Computed values

GGA-PBE predicts that uranium disilicide (USi2) in I41/amd has a local spin moment on U of 1.66 Bohr magnetons.

r²SCAN+D3 gives spinel mercury chromium sulfide (remark: D3 may have made this false) a formation energy from the elements of -0.89 eV per atom.

Experiment gives FeCr2O4 (Fddd) a band gap of 2.5 eV (single crystal, 10 K, optical conductivity onset from reflectivity). r²SCANh gives spinel iron chromite a theoretical smallest valence-to-conduction band separation at the same k-point of 2.24 eV.

vdW-DF-cx gives europium orthovanadate (EuVO4) in I41/amd a theoretical bandgap energy of 0.00 eV.